First-principles data

## InAl3P3Sb in Pmm2, +1.5% biaxial strain in the (001) plane
r2SCAN-L results
energy relative to the unstrained structure: 3.098 meV/atom
average in-plane normal stress (+ tensile, − compressive): 1.581 GPa

## Al2LaInSi in I4mm
PBEsol results
frequency of the lowest Γ-point optical mode (negative values denote imaginary frequencies): 85.65 cm-1
e-ph resistivity at 300 K (I ∥ ab): 37.49 uOhm cm
phonon-limited electrical resistivity ρc at 300 K: 26.42 uOhm cm
EPC constant λ: 0.605
electron MFP at 300 K: 5.301 nm

## NaAg3SiSe4 in P-43m
MS1 results
hole effective mass mh* harmonically averaged over directions: 0.651 m0

## GeHf2Te3 in P-3m1, #164
optB88-vdW results
remark: without LO-TO splitting
ω_max(Γ): 169 cm-1

## NbPt4 in I4/m, #87
SevenNet-l3i5 (machine-learned potential) results
enthalpy of formation: -0.60 eV per atom

## 8H-SiC in P63mc, +1.5% uniaxial strain along [1-100]
LDA results
calculated E_gap: 1.62 eV
measured: unstrained SiC (8H, P63mc): band gap = 2.86 eV (indirect, exciton gap)

## NaAgHgGeSSe3 in P1, -2% biaxial strain in the (010) plane
HSE06 results
calculated Eg^dir: 1.294 eV
energy relative to the unstrained structure: 2.605 meV/atom
average in-plane normal stress (+ tensile, − compressive): -0.758 GPa

## ordered InPSTe2.5Se0.5 in P1, #1
r2SCAN results
volume: 32.8 Å³/atom

## Be5MgS2Te4 in P3m1, #156
HSE06 results
electron band mass: 0.38 m0

## Au3Cu2Zr3 in P-62m, #189
PET-OMAD-S (machine-learned potential) results
second-order elastic constant C44: 69.01 GPa
Hill-averaged Poisson ratio: 0.315
vL (polycrystal): 4.254 km s⁻¹
aggregate shear-wave velocity VS: 2.213 km s⁻¹
ΘD (elastic): 284.3 K

## Li2Mg2P4Sr3 in P-3m1, #164
HSE06 results
ΘD (elastic): 432.3 K

## BeSeTeZn in R3m, #160, uniaxial [1-100] strain of +1.5%
MACE-MPA-0 (machine-learned potential) results
volume: 23.4 Å³/atom

## rutile GeO2 in P42/mnm, #136
r2SCAN+D3(BJ) results
calculated Eg^dir: 2.605 eV
measured: band gap = 4.68 eV (rutile, 10 K, optical absorption)

## Pd5Zn in P-62m
PBEsol results
second-order elastic constant C33: 279.5 GPa
second-order elastic constant C44: 42.97 GPa
free-carrier plasma energy averaged over all directions: 3.764 eV
basal-plane Drude plasma energy ħω_p: 4.097 eV
intraband plasma frequency ωp (E ∥ c): 2.990 eV
product of resistivity and electron mean free path, averaged over directions: 12.27 10⁻¹⁶ Ω m²

## HgZn3Se4 in P-43m
LDA results
remark: without LO-TO splitting
ω_max(Γ): 221 cm-1

## Cu3Zn in P4/mmm, #123
r2SCAN results
volume: 11.9 Å³/atom

## Mo4NbW in P3m1, #156
PBEsol results
remark: without LO-TO splitting
ω_max(Γ): 260 cm-1

## CuHfMoTi in P4mm, #99
PBEsol results
product of resistivity and electron mean free path, averaged over directions: 9.175 10⁻¹⁶ Ω m²
basal-plane ρλ: 8.489 10⁻¹⁶ Ω m²
out-of-plane (c-axis) ρλ product: 10.94 10⁻¹⁶ Ω m²
Hill-averaged Poisson ratio: 0.343
vL (polycrystal): 4.713 km s⁻¹
aggregate shear-wave velocity VS: 2.302 km s⁻¹

## ordered PbZn1.5Cd0.5O3 in C2, #5
PBEsol+D3(BJ) results
enthalpy of formation: -1.19 eV per atom

## ordered SrSi0.5Ge0.5O3 in Fm-3m, #225
r2SCAN results
frequency of the lowest Γ-point optical mode (negative values denote imaginary frequencies): 154.3 cm-1
orientationally averaged electronic relative permittivity εr,∞: 3.909
n_avg (long-wavelength limit, mean over directions): 1.977
signed birefringence (nε − nω): 0.000

## ordered AlP0.75As0.25 in Amm2, #38, (010)-plane biaxial strain: -3%
r2SCAN results
lattice parameter a: 3.789 Å
unit-cell parameter b: 7.969 Å
lattice parameter c: 10.71 Å
theoretical density: 2.832 g/cm3
average nearest-neighbor distance ⟨dNN⟩: 2.343 Å
shortest Al–neighbor distance in the first coordination shell: 2.332 Å

## L12 NbRu3
r2SCAN+rVV10 results
electronic density of states near the Fermi level (within about 0.2 eV): 1.040 states/eV per atom
mean Fermi speed: 5.099 10⁵ m/s

## ordered Ag2CdIn0.5Ga0.5 in Cmmm, #65
PBEsol results
frequency of the lowest Γ-point optical mode (negative values denote imaginary frequencies): 22.58 cm-1

## Au3In2Ti in P4/mmm, #123
PBEsol results
net spin moment: 0.14 μB/atom

## PSi in C2/m, #12, uniaxial [010] strain of -1.5%
r2SCAN+D3(BJ) results
frequency of the lowest Γ-point optical mode (negative values denote imaginary frequencies): 98.80 cm-1

## CdGeBi2 in I-42d
OFR2 results
electronic density of states near the Fermi level (within about 0.2 eV): 0.086 states/eV per atom

## Heusler Co2MnSb in Fm-3m, #225, at 6 gigapascals
PBEsol+DMFT results
calculated E_gap: 0.00 eV

## CuLuS3Sn in P21/m, #11
r2SCAN results
hole effective mass mh* harmonically averaged over directions: 0.729 m0
G_VRH: 24.57 GPa
Hill-averaged Young's modulus: 62.65 GPa
Hill-averaged Poisson ratio: 0.275
vL (polycrystal): 3.660 km s⁻¹

## Cd2SeTe2Zn in C222, #21
PBEsol results
enthalpy of formation: -0.35 eV per atom

## PrPt5 in Cmmm, #65
N12 results
electronic density of states near the Fermi level (within about 0.4 eV): 1.339 states/eV per atom
spin polarization around the Fermi energy: 50.25 %
largest local magnetic moment (spin contribution): 2.048 μB

## B2S4Sr in Cccm, #66
TASK results
remark: doubtful
hole effective mass mh* harmonically averaged over directions: 0.763 m0

## RuZn2Ge in P63/mmc
OFR2 results
volume: 15.2 Å³/atom